Compound & Space group & System & lab value & Theory & Remark & Result \\
\hline
CsTmCdTe$_{3}$ & Cmcm & - & band gap = 2.01 eV (orthorhombic) & revPBE+D3 & 4f levels left out & calculated band gap 1.50 eV \\
lutetium manganite & P6$_{3}$cm & - & a = 6.032, c = 11.358 Å (hexagonal, powder, XRD Rietveld refinement) & MS2 & - & lattice constant a 5.992 Å; lattice constant c 11.406 Å \\
antifluorite beryllium carbide & - & - & Young's modulus = 344 GPa (ceramic, 298 K, hot pressed, 92% dense, 90-96% pure, flexure), Poisson's ratio = 0.1 (ceramic, 298 K, hot pressed, 92% dense, 90-96% pure) & revTPSS & - & isotropic shear modulus 231 GPa; isotropic Young's modulus 500 GPa; isotropic Poisson's ratio 0.0825; elastic constant C11 566 GPa; elastic constant C12 16.8 GPa; elastic constant C13 16.8 GPa \\
Li$_{2}$EuGeS$_{4}$ & I$\bar{4}$2m & - & - & HSE06+D3 & - & volume 19.5 Å³/atom \\
CsTa₃O₁₂Se₂ & P3̄m1, No. 164 & - & volume = 15.47 Å³/atom (293 K, diffraction) & r2SCAN0 & - & volume 15.6 Å³/atom \\
chalcopyrite copper indium sulfide & - & - & formation enthalpy = -0.574 eV per atom (give or take 0.034, from 902 to 1,110 K, by Knudsen-cell mass spectrometry) & r2SCAN0 & - & energy of formation -0.76 eV/atom \\
CaF2 & Fm-3m & - & static permittivity = 6.81 (fluorite) & r2SCANh & - & static permittivity 7.0 \\
K$_{3}$Cr$_{2}$P$_{3}$S$_{12}$ & P2$_{1}$/c & - & - & revPBE+D3 & it relaxed far from the starting structure & energy of formation -0.74 eV/atom \\
lithium azide & C2/m & - & - & vdW-DF-cx & - & calculated least direct gap 4.14 eV \\
L12 ScAl3 & Pm-3m & - & - & B3LYP & - & elastic constant C33 185 GPa; elastic constant C44 62.9 GPa; elastic constant C66 62.9 GPa \\
full-Heusler Ni$_{2}$HfSn & - & - & - & r2SCAN+D3 & - & energy of formation -0.51 eV/atom \\
ferroelectric sodium nitrite & - & - & - & HSE06 & - & elastic constant C33 61.0 GPa; elastic constant C44 13.2 GPa; elastic constant C66 11.2 GPa \\
hexagonal lanthanum bromide & - & - & formation enthalpy = -218.7 kcal/mol & HSE06 & - & energy of formation -2.24 eV/atom \\
RbPb$_{2}$Br$_{5}$ & I4/mcm & - & a = 8.445, c = 14.593 Å (tetragonal (NH4)Pb2Br5 type, 300 K, synchrotron X-ray powder diffraction) & revPBE+D3 & - & lattice constant a 8.447 Å; lattice constant c 14.461 Å \\
rutile zinc fluoride & P4$_{2}$/mnm & - & refractive index = 1.497 (rutile, single crystal) & r2SCAN0 & of the electrons alone, at long wavelengths & refractive index 1.50; birefringence 0.0295 \\
ilmenite cobalt titanate & - & based on the r²SCAN + U crystal structure & - & G0W0@r2SCAN+U & - & calculated least direct gap 3.29 eV \\
palladium iodate & Pbca & - & volume = 14.76 Å³/atom (293 K, diffraction) & RPBE & it relaxed far from the starting structure & volume 21.3 Å³/atom \\
EuIr$_{2}$Si$_{2}$ & I4/mmm & - & volume = 16.78 Å³/atom (diffraction) & vdW-DF-cx & - & volume 16.8 Å³/atom \\
rock-salt TiC & Fm-3m & - & bulk modulus = 241 GPa (single crystal, 298 K) & PET-OMat, Reuss's bound at 300 K, on a structure that the potential relaxed and DFT didn't & - & bulk modulus 234 GPa \\
epsilon-Cu$_{3}$Sn & Cmcm & - & volume = 14.27 Å³/atom (293 K, diffraction) & B3LYP & - & volume 15.2 Å³/atom \\
delafossite copper aluminum oxide & R$\bar{3}$m & - & - & r2SCAN+rVV10 & - & calculated least direct gap 2.81 eV \\
delafossite copper indium oxide & - & - & highest zone-centre phonon = 678 cm⁻¹ (3-layer polytype, powder, Raman) & revPBE & without LO-TO splitting & top optical phonon 609 cm-1 \\
scheelite-type strontium tungstate & - & - & highest zone-centre phonon = 921 cm⁻¹ (room-temperature Raman scattering) & HSEsol & without LO-TO splitting & top optical phonon 965 cm-1 \\
Fe2P-type dinickel phosphide & - & - & volume = 11.17 Å³/atom (diffraction) & LAK & - & volume 11.2 Å³/atom \\
BaMgF4 & Cmc21 & - & optical gap = 9.5 eV (absorption onset from transmission and excitation spectra) & HSE06+D3 & - & calculated band gap 9.41 eV \\
KZn₄B₃O₉ & P2/c, No. 13 & - & - & r2SCAN0 & - & calculated band gap 5.84 eV \\
cubic hafnium(IV) nitride & - & - & - & RPBE & - & isotropic shear modulus 95.2 GPa; isotropic Young's modulus 242 GPa; isotropic Poisson's ratio 0.270; elastic constant C11 327 GPa; elastic constant C12 98.8 GPa; elastic constant C13 98.8 GPa \\
Pb$_{2}$NbO$_{2}$(SeO$_{3}$)$_{2}$Cl & P2$_{1}$ & - & - & rev-vdW-DF2 & - & energy of formation -1.54 eV/atom \\
tetragonal FeTe & P4/nmm & - & - & revTPSS & - & energy of formation -0.05 eV/atom \\
praseodymium scandate & Pnma & - & PrScO3 (Pnma): refractive index = 2.2 (film, ellipsometry at 400 nm) & HSE06+D3 & of the electrons alone, at long wavelengths & refractive index 2.07; birefringence 0.0464 \\
chalcopyrite copper gallium diselenide & - & - & - & BEEF-vdW & - & isotropic shear modulus 26.6 GPa; isotropic Young's modulus 68.6 GPa; isotropic Poisson's ratio 0.289; elastic constant C11 76.6 GPa; elastic constant C12 43.0 GPa; elastic constant C13 43.4 GPa \\
PdCrO2 & R-3m & - & - & vdW-DF3-opt2 & - & isotropic shear modulus 63.6 GPa; isotropic Young's modulus 170 GPa; isotropic Poisson's ratio 0.340; elastic constant C11 219 GPa; elastic constant C12 102 GPa; elastic constant C13 147 GPa \\